{"formula": "Ge2BiGaTe5", "sg": "P3m1", "case": "P3m1 order with 40% unlike pairs", "xc": "optB86b-vdW", "calculated band-gap energy [eV]": 0.00}
{"formula": "Mo2S3Se", "sg": "Cm", "xc": "r2SCAN+rVV10", "calculated band-gap energy [eV]": 0.81, "experimental value": "Mo2S3Se (alloy, P63/mmc): optical gap 1.79 eV (1 layer, photoluminescence)"}
{"formula": "GaAl2N3", "sg": "Immm", "case": "(001) biaxial strain, ε = +1%", "xc": "HSE06@PBE", "calculated band-gap energy [eV]": 3.67, "experimental value": "GaAl2N3 (alloy, P63mc): band gap 4.87 eV (film, optical transmittance and reflectance)"}
{"formula": "Ga2AlBAs4", "sg": "Pm", "case": "pressurized to 1.5 GPa", "xc": "HSE06@PBE", "calculated band-gap energy [eV]": 1.19}
{"formula": "PbGeCS", "sg": "R3m", "xc": "DFT-LDA", "calculated band-gap energy [eV]": 0.00}
{"formula": "ScB2N3", "sg": "P63/mmc", "xc": "r2SCAN+rVV10", "calculated band-gap energy [eV]": 0.00}
{"formula": "Cd2SSe", "sg": "P-4m2", "case": "(001) biaxial strain, ε = +4.5%", "xc": "r2SCAN meta-GGA", "calculated band-gap energy [eV]": 1.06}
{"formula": "Ir2CoNi5Si8", "sg": "Pm", "case": "(001) biaxial strain, ε = +1.5%", "xc": "GGA-PBE", "calculated band-gap energy [eV]": 0.00}
{"formula": "Sr2MgReO6", "sg": "Fm-3m", "case": "shear strain of +6.75% between the [001] and [110] directions", "xc": "GGA-PBEsol", "calculated band-gap energy [eV]": 0.00}
{"formula": "PbSn4S5", "sg": "I4/mmm", "xc": "GGA-PBEsol", "calculated band-gap energy [eV]": 0.00}
{"formula": "NaBaTiBiO6", "sg": "F-43m", "xc": "HSE06 hybrid DFT", "calculated band-gap energy [eV]": 1.94}
{"formula": "TaNbO5", "sg": "I4mm", "case": "at 4 GPa", "xc": "WC", "calculated band-gap energy [eV]": 1.20}